Computed values

trigonal Sr2Bi2Te5 in P-3m1, trigonal by DFT (r2SCAN) -> E_form -1.02 eV/atom
tetragonal Y3Pd2Au3 in P4/mmm, tetragonal by r2SCAN+rVV10 -> E_form -0.89 eV/atom
hexagonal Al5C3N in P63/mmc, hexagonal by hybrid DFT (HSE06) -> E_form -0.43 eV/atom
hexagonal Te2Se in P63mc, hexagonal by rev-vdW-DF2 -> E_form 0.02 eV/atom
Nb5Se2 in I4/mmm by rev-vdW-DF2 -> E_form -0.45 eV/atom
monoclinic ZrSeS2 in P21/m, monoclinic by r2SCAN+rVV10 -> E_form -1.33 eV/atom
orthorhombic calcium manganite by DFT (r2SCAN) -> E_form -2.62 eV/atom; vs observed: formation enthalpy = -1238 kJ/mol, or -2.566 eV/atom (powder)
MgSn2O5 in Cmcm by r2SCANh -> E_form -2.09 eV/atom
ScSbS3 in Pnma by r2SCAN+rVV10 -> E_form -1.27 eV/atom
orthorhombic Ba2LaCu2NbO8 in Ima2, orthorhombic by r2SCAN+U -> E_form -2.68 eV/atom
rhombohedral ZnInPSe in R3m, rhombohedral by DFT (r2SCAN) -> E_form -0.60 eV/atom
orthorhombic PtAg2 in Immm, orthorhombic by DFT (r2SCAN) -> E_form -0.01 eV/atom